At the HSE06 level, Nb2Rh2GaBi [I-42d] (remark: doubtful) shows a CBM effective mass of 0.25 m0.
Experiment gives C30H12O4 (P-1) an optical gap of 2.2 eV (film, UV-vis absorption onset). According to HSE06+D3(BJ), C30H12O4 [P-1] has a calculated band gap Eg of 1.93 eV.
At the PBEsol level, BaVH6 [R-3] shows a ΔHf of 0.07 eV atom⁻¹.
Experiment gives unstrained Si3N4 (amorphous) a band gap of 5.0 eV (stoichiometric). At the PBEsol level, β-Si3N4 [P63/m] (-1.6% strain applied along the [0001] axis) shows a calculated band gap Eg of 4.38 eV.
At the r2SCAN level, InAl5P2As4 [P3m1] shows a ΔHf of -0.60 eV atom⁻¹.
In experiments on CO2 (solid, Pa-3), the Young's modulus is 13.12 GPa (80 K). At the SevenNet-0+D3(BJ) (machine-learned potential) level, CO2 [R-3m] shows a shear modulus (VRH average) of 6.86 GPa, an aggregate Young's modulus Y (VRH) of 17.90 GPa, an elastic stiffness constant C11 of 29.52 GPa, an elastic stiffness constant C12 of 12.66 GPa, an elastic stiffness constant C13 of 4.86 GPa and an elastic stiffness constant C33 of 33.70 GPa.
According to mTASK, Tl3MnCl5 [I4/mcm] has a largest local magnetic moment (spin contribution) of 4.601 μ_B.
According to r2SCAN, Nb5Ir7 [Pmm2] (-2.4% strain applied along the [010] axis) has a lattice parameter along the a axis of 2.849 angstrom, a cell length b of 13.38 angstrom, a unit cell dimension c of 4.866 angstrom, a mass per unit volume of 16.20 g cm⁻³, a mean nearest-neighbour (NN) spacing of 2.720 angstrom and a shortest Ir nearest-neighbour distance of 2.690 angstrom.